DFT results

## β-Ta2H
GGA-PBEsol results
E_form: -0.20 eV/atom
experimental value: Ta2H (phase not stated): formation enthalpy -32.6 kJ/mol (single crystal, 298 K)

## trigonal HfZrNbTe6 in P3m1
LDA results
average DOS within approximately ±0.2 eV of the Fermi level: 0.496 states/eV per atom

## hexagonal KICl2 in P63/mmc
r2SCAN+D3(BJ)-ATM results
E_form: -1.35 eV/atom

## TiGe3C4 in P3m1
LC-ωPBE results
calculated lowest direct band-gap energy E_dir: 6.979 eV

## tetragonal NiCu2Pt in P4/mmm
GGA-PBEsol results
elastic modulus C13: 184.1 GPa
elastic modulus C33: 261.6 GPa
elastic modulus C44: 102.8 GPa
ν_VRH: 0.352
polycrystalline longitudinal sound velocity: 4.824 km/s
vt (polycrystal): 2.302 km/s

## NbPd2 in C2/m
PET-MAD-S 1.6 (machine-learned potential) results
volume: 15.6 Å^3/atom

## hexagonal Pt2B in P63/mmc, +2.25% biaxial strain in the (0001) plane
GGA-PBEsol results
lowest optical-branch frequency at the BZ center (negative for an imaginary mode): 15.73 cm-1

## rhombohedral PbSn in R-3m
GGA-PBEsol results
average DOS within approximately ±0.2 eV of the Fermi level: 0.189 states/eV per atom

## triclinic Sn2SiGeSe8 in P-1
rVV10 results
remark: doubtful: it relaxed to a cell whose proportions differ from the given one's by over 8%
E_form: -0.20 eV/atom

## orthorhombic Ga2Al3As3Sb2 in Imm2, -1.5% biaxial strain in the (001) plane
r²SCAN results
lowest optical-branch frequency at the BZ center (negative for an imaginary mode): 53.74 cm-1

## monoclinic In2Ga2SSe3 in Cm
LDA results
remark: doubtful: it includes the strain energy of another functional's geometry
E_form: -0.52 eV/atom

## rhombohedral Ba2CuZn in R3m
HSE06+D3(BJ) results
E_form: -0.04 eV/atom

## Mn3Ga in Fm-3m
GGA-PBEsol results
remark: not the ground state
average DOS within approximately ±0.2 eV of the Fermi level: 1.366 states/eV per atom
Fermi velocity averaged over the Fermi surface: 1.535 10⁵ m/s
DOS spin polarization near EF: 29.86 %
maximum spin magnetic moment on a single atom: 1.181 μB
experimental value: Mn3Ga (I4/mmm): ordered moment 3 μB (powder, for Mn, neutron diffraction)

## tetragonal Rb2ZnCl4 in I4/mmm, on the lattice of Rb2CdCl4
B3LYP results
calculated band gap: 4.99 eV

## tetragonal Mo2Co in I4/mcm
EAM (force field) results
volume: 14.3 Å^3/atom

## BaBiBO4 in C2/m
LDA results
remark: doubtful: it includes the strain energy of another functional's geometry
E_form: -2.52 eV/atom